Compound; Space group; experimental value; Method; Result
ZrTiO₄ (zirconium titanate); P2/c, #13; ZrTiO4 (alloy, Pbcn): band gap 3.65 eV (diffuse reflectance at room temperature); HSE; "computed direct band gap 5.08 eV; computed Eg (with SOC) 4.74 eV"
C₆H₇ClCoN₂O₃; P2₁/c, #14; -; r²SCAN+rVV10; "average Bader charge of Co 1.40 e; average Bader charge of C 0.74 e; average Bader charge of O -1.22 e; average Bader charge of N -1.30 e; average Bader charge of H 0.16 e; average Bader charge of Cl -0.69 e"
EuBr₂ (europous bromide); P4/n, #85; -; r²SCAN+rVV10; C16 1.6 GPa
Sc-Hf-Rh compound Sc₂HfRh₉; P4/mmm, #123; -; r²SCAN; "mean Sc Bader volume 9.2 Å³; mean Hf Bader volume 11.5 Å³; mean Rh Bader volume 16.5 Å³"
Sc-Ni-Pd compound Sc₄NiPd; F4̄3m, #216; -; r²SCAN; "real permittivity ε′ at 633 nm 2.9; ε2 at 633 nm 21"
La2Mo2Si2C; C2/m; -; r²SCAN; density of states at the Fermi energy 0.22 per eV per atom
Mn₂Rh₂O₇ (manganese rhodium oxide); Fd3̄m, #227; -; r²SCAN+U; "first-neighbor distance r(Rh–O) 1.94 Å; first-neighbor distance r(Mn–O) 2.11 Å"
CoMn2(PO4)3; P-1; -; r²SCAN+U; "C44 61.6 GPa; C55 63.2 GPa; C66 47.1 GPa; C14 -1.2 GPa; C15 8.3 GPa; C16 8.9 GPa"